| compound | symmetry | system | experiment | theory | remark | calculated energy gap [eV] |
|---|---|---|---|---|---|---|
| Y2Pd2O7 | Fd-3m | - | - | GW (G₀W₀@r²SCAN) | - | 2.41 |
| BSe | Cmc2_1, orthorhombic | - | - | r²SCAN+rVV10 | - | 2.59 |
| Ba2GeSiN4 | Cmc2_1, orthorhombic | - | - | hybrid DFT (HSE06) | - | 2.44 |
| Sr2Fe4GeAs3 | Pmn21 | - | - | DFT (r2SCAN) | - | 0.00 |
| monoclinic CuNb2O6 | P21/c | - | CuNb2O6 (phase not stated): band gap 1.9 eV | DFT (r2SCAN) | - | 1.26 |
| β-SeO2 | - | - | - | an optimally tuned hybrid with spin-orbit coupling | - | 5.91 |
| YCo4Si | Cmmm, orthorhombic | - | - | DFT (r2SCAN) | - | 0.00 |
| La12YAl3N6 | P4/mmm, tetragonal | - | - | DFT (r2SCAN) | - | 0.00 |
| Er2O2Se | P-3m1 | - | - | hybrid DFT (HSE06) | 4f levels left out | 3.13 |
| RhTi3Se6 | P-31m, trigonal | - | - | DFT (r2SCAN) | - | 0.00 |
| Cu6Cd5ZnAl6S18 | Cm, monoclinic | no spin | - | r²SCANh | - | 1.91 |
| Zr2SeS3 | R-3m, rhombohedral | - | - | r²SCAN+rVV10 | - | 0.47 |
| Ru3BiSb5 | P2_1, monoclinic | - | - | hybrid DFT (HSE06) | - | 0.43 |
| CsGaSe2 | C2/c, monoclinic | - | - | DD-RSH-CAM with spin-orbit coupling | - | 4.55 |
| Ca11Pd2Ge17O48 | P1 | - | - | hybrid DFT (HSE06) | - | 3.49 |
| NaAlSiTeSe3 | P1, triclinic | - | - | hybrid DFT (HSE06) | - | 2.55 |
| cation-ordered rock-salt Li3NbO4 | - | - | - | hybrid DFT (HSE06) | - | 5.51 |
| RbCa2Cl5 | C2/m, monoclinic | - | - | hybrid DFT (HSE06) | - | 6.90 |
| Cs4Co2W2N7 | P-1, triclinic | - | - | hybrid DFT (HSE06) | - | 1.43 |
| SnGe2Si | I-42d, tetragonal | - | - | DD-r²SCANH with spin-orbit coupling | - | 0.81 |
| K2AgBi | Cmcm, orthorhombic | - | - | hybrid DFT (HSE06) | - | 1.37 |
| Tl2Si3O7 | P-42_1m, tetragonal | - | - | DFT (r2SCAN) | - | 3.61 |
| LiSbF6 | R-3, rhombohedral | - | - | hybrid DFT (HSE06) | - | 7.76 |
| YBi3O6 | P21 | - | - | hybrid DFT (HSE06) | - | 3.21 |
| Rb2Sn2O3 | I2_13, cubic | - | - | DFT (r2SCAN) | - | 1.74 |
| Be2GaGeSiN5 | C222, orthorhombic | - | - | DFT (r2SCAN) | - | 3.92 |
| KInF3 | P2_1/c, monoclinic | - | - | hybrid DFT (HSE06) | - | 4.18 |
| TaIrPd2 | I4/mmm | - | - | DFT (r2SCAN) | - | 0.00 |
| Th2N2Te | I4/mmm, tetragonal | - | - | DD-r²SCANH with spin-orbit coupling | - | 2.27 |
| PbGaF7 | P21 | - | - | DD-r²SCANH with spin-orbit coupling | - | 5.86 |
| Zn5O4F2 | Cm, monoclinic | - | - | DFT (r2SCAN) | - | 1.08 |
| Sr2CdTeO6 | P21/c | - | band gap 3.8 eV (powder, diffuse reflectance) | hybrid DFT (HSE06) | - | 3.62 |